[DFT (r2SCAN)] CaV2O6 (space group C2/c): bulk modulus = 38 GPa [measured: CaV2O6 (C2/m): bulk modulus = 49.1 GPa (powder, high-pressure synchrotron X-ray diffraction)]
[r2SCAN+U] MnIn2O5 (space group Pnma): largest spin moment within a sphere = 2.54 μB, best other order less best altermagnet = -3.5 meV per magnetic atom